According to DFT (PBE), GdIn3 (Pm-3m) has a volume of 25.6 Å³ per atom. At the DFT (LDA) level, USi₃ (uranium silicide) (Pm3̄m, #221) shows a volume of 15.6 Å³ per atom. Measurements on USi3 (Pm-3m) find a volume of 16.44 Å³/atom (diffraction).